* La2Au2SnAs (P-6m2): DFT (PBE) average volume per atom 25.6 A^3/atom
* LaSn2 (Cmmm): PET-OMAD-S (machine-learned potential) average volume per atom 27.5 A^3/atom
* RuTaO4 (Cmmm): MACE-MPA-0 (machine-learned potential) average volume per atom 11.6 A^3/atom
* ordered Al0.7In0.1Ga0.2As0.4Sb0.6 (Pm): PET-MAD-S 1.6 (machine-learned potential) average volume per atom 27.2 A^3/atom
* Nb3W (Fm-3m): PET-MAD-S 1.6 (machine-learned potential) average volume per atom 17.6 A^3/atom
* Ta2W2O11 (R-3m): PBE+D3(BJ) average volume per atom 15.8 A^3/atom
* Zr2Ag (I4/mmm): PET-MAD-S 1.6 (machine-learned potential) average volume per atom 21.4 A^3/atom; vs experimental value: volume 21.08 Å³/atom (diffraction)
* LiMnAs (P4/nmm): DFT (PBEsol) (remark: not the ground state) average volume per atom 14.9 A^3/atom